Simulation summary

GGA-PBEsol gives a neutral Te-on-Ge antisite (site 1 of 5) in SnGe7Te8 in Pm (32-atom cell, from the pure elements) (remark: doubtful) a formation energy of 0.51 eV. SevenNet-l3i5 (machine-learned potential) predicts that the (11-20) surface of HfTeH2 in R3m (7.1 Å film) has a surface energy of 0.44 J/m2. r²SCAN predicts that a Pt-on-Ag substitution (Pt_Ag) (next to 2 Ag, 4 Al and 6 Zn) in Ag3Zn4Al2 in C2/m, No. 12 (1 out of 12) (remark: doubtful: the k-mesh, or the interpolation on it, may be too coarse) has a lattice constant a of 12.10 Å, a lattice constant b of 3.899 Å and a lattice constant c of 6.233 Å. GGA-PBEsol predicts that NbRhPtZn in I-4m2, No. 119 has a density of states within about 0.4 eV of the Fermi level of 0.477 states/eV per atom. PET-OMat-S (machine-learned potential) predicts that Ti8Al2C3N3 in P3m1 has a bulk modulus of 178 GPa. SevenNet-0 (machine-learned potential) gives a Pt-on-Cu substitution (Pt_Cu) (site 2 of 4) in Pd2AuCu9 in P4/mmm, No. 123 (1 out of 36) a substitution energy of -0.06 eV. optB88-vdW predicts that Na substituting for Li in Li2NbVSe4 in P-6m2 (1 in 8) has a calculated widest gap near the Fermi level of 0.249 eV and a calculated gap between filled and empty levels of 0.249 eV. GGA-PBEsol gives a neutral Sb-site vacancy (V_Sb) (5-fold site) in BaAgCuSb2 in P4/nmm, No. 129 (periodic cell with 30 atoms) a density of states within about 0.4 eV of the Fermi level of 0.356 states/eV per atom. GGA-PBEsol gives Hg substituting for Ag in Ag2GeSTe2 in Cm (1 in 12) a substitution energy of 0.01 eV. GGA-PBEsol predicts that the (110) facet of V3Se4 in C2/m, No. 12 (6.4 Å thin film) (remark: not the ground state) has a density of states within about 0.2 eV of the Fermi level of 0.710 states/eV per atom, a spin polarisation near the Fermi level of 44.16 % and a largest spin moment on one atom of 1.794 μB. HSE gives a Na-on-Mg substitution (Na_Mg) in CsK3Mg2Pb2 in Pm, No. 6 (1 out of 8) (remark: doubtful: it includes the strain energy of another functional's geometry) a substitution energy of 0.48 eV. GGA-PBEsol gives the (001) facet of oP10-CrB4 (7.1 Å thin film) a surface energy of 3.56 J/m2. r²SCAN gives a P-on-Ge substitution (P_Ge) (next to 2 Ge and 2 Si) in Sn2SiGe3 in Pmm2, No. 25 (1 out of 12) a lattice constant a of 4.195 Å, a lattice constant b of 12.71 Å, a lattice constant c of 5.856 Å, a mean distance from the doped site to its 4 nearest neighbours of 2.435 Å and a change in volume per atom of -0.305 %. r2SCAN+rVV10 predicts that the (111) facet of PdZn3 in Pm-3m, No. 221 (4.4 Å thin film) (remark: doubtful: it includes the strain energy of another functional's geometry) has a surface energy of 1.23 J/m2. r2SCAN+D3(BJ)-ATM predicts that a freestanding sheet of SnGeSSe3 in P21/m, No. 11 (1-layer slab) has an ionization energy of 6.17 eV. MACE-MPA-0 (machine-learned potential) predicts that the (110) facet of Hf5Zn in P4/mmm, No. 123 (4.4 Å thin film) has a surface energy of 1.46 J/m2. MS0 predicts that the (110) facet of Ti5Nb in Amm2, No. 38 (7.8 Å thin film) (remark: doubtful: it includes the strain energy of another functional's geometry) has a surface energy of 2.10 J/m2. HSE gives the (100) facet of CuInS2 in Pnma, No. 62 (6.4 Å thin film) a calculated smallest direct gap of 2.252 eV. As measured, bulk CuInS2 (I-42d) has a band gap of 1.5 eV (optical absorption and thermoreflectance). r²SCAN predicts that a B-on-Ga substitution (B_Ga) in chalcopyrite CuGaSe2 (1 out of 10) has a lattice constant a of 5.569 Å, a lattice constant c of 10.98 Å, a mean distance from the doped site to its 4 nearest neighbours of 2.116 Å and a change in volume per atom of -2.437 %. HSE gives HfCuZn in P-62m a calculated band gap of 0.00 eV. MS1 predicts that InSb2Te4 in C2/m, No. 12 has a calculated band gap of 0.00 eV. r2SCAN+D3(BJ)-ATM predicts that a neutral In-site vacancy (V_In) in Mg7In in Fm-3m, No. 225 (periodic cell with 64 atoms) (remark: doubtful) has a density of states within about 0.4 eV of the Fermi level of 0.370 states/eV per atom. HSE predicts that Ti5Si in Cmmm, No. 65 (remark: doubtful: it includes the strain energy of another functional's geometry) has a formation energy of -0.28 eV/atom. HSE gives the (010) facet of Ti3Mo5 in C2/m, No. 12 (9.0 Å thin film) a density of states within about 0.2 eV of the Fermi level of 0.725 states/eV per atom.